Within DFT (r2SCAN), Hf6Ga2Pb3C3 (R-3m) is found to have an average volume per atom of 19.0 Å^3/atom. Within DFT (r2SCAN), ScHf8N11 (Cm) is found to have a shear modulus of 107 GPa and an elastic modulus of 277 GPa. Bi2(SO4)3 (bismuth sulfate) (C2/c) was studied in DFT (r2SCAN), where its single-particle level of the hole polaron measured from the VBM equals 3.25 eV and its E_ST (hole) equals 1.17 eV. the gallium hafnium oxide Ga4Hf3O12 (C2/m) was studied in DFT (r2SCAN), where its density ρ equals 7.29 g/cm^3, its signed distance to the hull of all other phases (positive above) equals 47 meV per atom and its E_coh equals 6.25 eV atom⁻¹. Ca3 Ge2 Ru4 Si2 Y1 (P4mm) was studied in DFT (r2SCAN), where its formation energy equals -0.69 eV atom⁻¹. Within DFT (r2SCAN), the O6 Si2 Ti1 (001) surface (C2) is found to have an ionisation energy of 8.49 eV. Within hybrid DFT (HSE06), Ga12 P11 Sb1 (Cm) is found to have a calculated E_gap of 1.30 eV. Within DFT (r2SCAN), the cobalt gold germanide Co2AuGe4 (R-3m) is found to have a shear modulus of 47 GPa and an elastic modulus of 126 GPa. Within DFT (r2SCAN), the magnesium mercury zinc oxide Mg24HgZn7O32 (P-42m) is found to have a formation energy of -2.55 eV atom⁻¹. the cobalt scandium sulfide CoSc5S4 (I4/m) was studied in DFT (r2SCAN), where its average volume per atom equals 18.2 Å^3/atom. MoTe2O7 (P21/c) was studied in hybrid DFT (HSE06), where its calculated E_gap equals 3.52 eV. Within hybrid DFT (HSE06), SrSeO3 (strontium selenite) (P21/m) is found to have a calculated direct gap E_g^dir of 5.11 eV. Within rev-vdW-DF2, As16 P2 S15 Si15 (P1) is found to have an average volume per atom of 22.9 Å^3/atom. Bi1 Ca1 O6 Sb1 (P312) was studied in hybrid DFT (HSE06), where its calculated E_gap equals 3.26 eV. The (0001) surface plane of Cs-Zn-Al compound Cs2Zn13Al2 (P321) was studied in r2SCAN+rVV10, where its specific surface energy equals 0.17 J m-2. Within DFT (r2SCAN), the Ca-Ni compound CaNi5 (Cmcm) is found to have a bulk modulus B_0 of 109 GPa. the radium mercury telluride RaHgTe2 (I4/mcm) was studied in r2SCAN+rVV10, where its density ρ equals 8.16 g/cm^3, its signed distance to the hull of all other phases (positive above) equals 24 meV per atom and its E_coh equals 2.93 eV atom⁻¹. Co(i) in indium aluminum nitride InAl7N8 (Cm) was studied in the study of a defect (r2SCAN, against HSE06's band edges), where its mid-gap defect formation energy in the most favourable chemical-potential limit equals 4.24 eV and its cobalt interstitial defect formation energy relative to the pure element, with the Fermi level at midgap equals 4.20 eV. the Co1 Sb1 Se1 (001) surface (Pbca) was studied in DFT (r2SCAN) (remark: on (001), next to Co and Se), where its r2SCAN H2(g) dissociative chemisorption barrier equals 1.13 eV, its dissociation barrier of adsorbed H2 (r2SCAN) equals 1.59 eV, its H2 dissociation TS energy (r2SCAN) equals 1.13 eV and its energy of dissociatively adsorbed H2 with adjacent fragments, using the r²SCAN functional equals 0.50 eV. the lanthanum bismuth tantalum oxide La2BiTaO7 (C2221) was studied in DFT-PBEsol, where its average volume per atom equals 15.1 Å^3/atom. Cs3Rh2Se4 (C2/c) was studied in DFT (r2SCAN), where its calculated direct gap E_g^dir equals 0.25 eV. the Cl8 Ge1 H8 S8 Zn7 (011) surface (P1) was studied in DFT (r2SCAN), where its specific surface energy equals 0.20 J m-2. Within DFT (LDA), tetragonal bismuth oxybromide (P4/nmm) is found to have an average volume per atom of 19.8 Å^3/atom. In experiments on BiOBr (P4/nmm), the volume is 20.64 Å³/atom (diffraction). C3 K2 O6 Zr6 (P-31m) was studied in DFT (r2SCAN), where its shear modulus equals 69 GPa and its elastic modulus equals 173 GPa.